r²SCAN+D3(BJ) gives C<sub>4</sub>H<sub>12</sub>Br<sub>4</sub>FeAs (F-43m, cubic) a magnetic moment of 0.2 μ_B/atom. r²SCAN predicts that Bi<sub>2</sub>ZnO<sub>6</sub> (Pnnm, orthorhombic) has a calculated density of 7.945 g/cm³, an average nearest-neighbour interatomic distance of 2.062 Å, a lattice parameter a of 4.885 Å, a unit-cell parameter b of 5.457 Å, a c of 9.085 Å and a mean bond length between the Zn site and its 6 nearest neighbours of 2.079 Å. r²SCAN predicts that K2Ga2IBr5 (P1) (remark: doubtful) has an electron effective mass m* of 0.53 m_0. GGA-PBEsol predicts that Al<sub>2</sub>Co<sub>4</sub>FeCr (R-3m, rhombohedral) has a transverse elastic wave velocity in the polycrystal of 3.807 km s⁻¹ and a Θ<sub>D</sub> (elastic) of 565.5 K. r²SCAN+SOC gives W<sub>3</sub>Si<sub>2</sub> (P4/mbm, tetragonal) (-2% biaxial strain parallel to (001)) a computed VBM–CBM gap of 0.0 eV. LDA predicts that CdS (Cmcm, orthorhombic) (remark: doubtful: it includes the strain energy of another functional's geometry) has a ΔH<sub>f</sub> of -0.5 eV per atom. Experimentally, CdS (P63mc) has a formation enthalpy of -161.9 kJ/mol (single crystal, 298 K). r²SCAN gives TaGe (P2<sub>1</sub>3, cubic) a ΔH<sub>f</sub> of -0.3 eV per atom. r²SCAN predicts that rock-salt InN (Fm-3m, cubic) (lattice fixed to that of HfN) has an average nearest-neighbour interatomic distance of 2.256 Å and a mean bond length between the In site and its 6 nearest neighbours of 2.256 Å. PBEsol0 predicts that SiO<sub>2</sub> (P6<sub>3</sub>22, hexagonal) has a computed lowest direct bandgap of 8.168 eV. Experimentally, SiO2 (P42/mnm) has an optical gap of 8.75 eV (single crystal, 290 K, optical absorption threshold). r²SCAN predicts that NiBa<sub>4</sub> (Fdd2, orthorhombic) (remark: doubtful) has a shortest Ni nearest-neighbour distance of 3.006 Å. r²SCAN predicts that Ti<sub>6</sub>TaZr (Amm2, orthorhombic) has a ΔH<sub>f</sub> of 0.1 eV per atom. HSE06 gives VAg<sub>3</sub>Sc<sub>3</sub>Te<sub>8</sub> (R-3m, rhombohedral) a magnetic moment of 0.1 μ_B/atom. GGA-PBEsol gives Ni<sub>2</sub>PtFe<sub>2</sub>Mn (P4mm, tetragonal) (-1% biaxial strain parallel to (001)) (remark: doubtful) an out-of-plane strain ε<sub>⊥</sub> for the (001) orientation of 0.990 %. LDA gives Ba3SSe2 (P-3m1) a Θ<sub>D</sub> (elastic) of 233.1 K. rev-vdW-DF2 gives CdSe (Fm-3m, cubic) a bulk modulus B<sub>0</sub> of 66 GPa. When it is measured, the bulk modulus is 74 GPa (6-coordinate, high-pressure phase). vdW-DF3-opt1 gives HgAsP (P3m1, trigonal) (remark: without LO-TO splitting) a top zone-centre optical mode of 411 cm^-1. r²SCAN predicts that ZrAl<sub>2</sub>BaO<sub>6</sub> (R32, rhombohedral) (under 6 GPa pressure) has an electron effective mass m* of 1.51 m_0. GGA-PBEsol gives V<sub>2</sub>Se<sub>3</sub>Te (P-6m2, hexagonal) a DOS near E<sub>F</sub> (about ±0.4 eV) of 0.562 states/eV per atom, a near-E<sub>F</sub> spin polarization of -22.43 % and a maximum spin magnetic moment on a single atom of 0.847 μ_B. RPA@r²SCAN gives CuNi<sub>2</sub>Zr (I4/mmm, tetragonal) a ΔH<sub>f</sub> of -0.3 eV per atom. LDA gives PdMo<sub>8</sub> (I4/mmm, tetragonal) a DOS near E<sub>F</sub> (about ±0.2 eV) of 0.972 states/eV per atom. HSE06 predicts that PbGe<sub>3</sub> (P-4m2, tetragonal) (lattice fixed to that of SnGe<sub>3</sub>) has a DOS near E<sub>F</sub> (about ±0.2 eV) of 0.021 states/eV per atom. vdW-DF-cx+U predicts that Gd<sub>2</sub>C (R-3m, rhombohedral) has a volume per atom of 23 Å³ per atom. vdW-DF-C09 predicts that HgPb<sub>2</sub>Te<sub>3</sub> (Immm, orthorhombic) has a computed VBM–CBM gap of 0.0 eV. rVV10 gives CS<sub>2</sub> (Cmce, orthorhombic) (under 1 GPa pressure) a volume per atom of 23 Å³ per atom. LDA predicts that MoMgBa<sub>2</sub>O<sub>6</sub> (P4/mmm, tetragonal) (ordered P4/mmm structure with 33% unlike-atom pairs) (remark: doubtful: it includes the strain energy of another functional's geometry) has a ΔE relative to the Fm-3m configuration of 173.4 meV per atom. CHGNet 0.3.0 (machine-learned potential) gives CuNi<sub>2</sub>Co<sub>7</sub> (P3m1, trigonal) (-3.6% uniaxial deformation along [0001]) a volume per atom of 11 Å³ per atom. GGA-PBEsol predicts that ZnCd<sub>4</sub>Se<sub>5</sub> (I-4, tetragonal) has an electron effective mass m* of 0.06 m_0. r²SCAN gives Ir<sub>2</sub>RuWO<sub>8</sub> (Cmm2, orthorhombic) (+3% uniaxial deformation along [100]) a longest Ru–neighbour distance in the first coordination sphere of 2.048 Å. HSE06 gives Ga<sub>3</sub>Zn<sub>4</sub>CuY<sub>2</sub> (P-4m2, tetragonal) a volume per atom of 18 Å³ per atom. SCAN+rVV10 gives Al<sub>6</sub>InSb<sub>7</sub> (R3, rhombohedral) (remark: doubtful) an electron effective mass m* of 0.30 m_0. r²SCAN gives Hf3Mo4N7 (C2/m) a volume per atom of 11 Å³ per atom. AM05 predicts that Sn<sub>2</sub>N<sub>2</sub>Se (P6<sub>3</sub>/mmc, hexagonal) (remark: doubtful: it includes the strain energy of another functional's geometry) has a ΔH<sub>f</sub> of 0.2 eV per atom.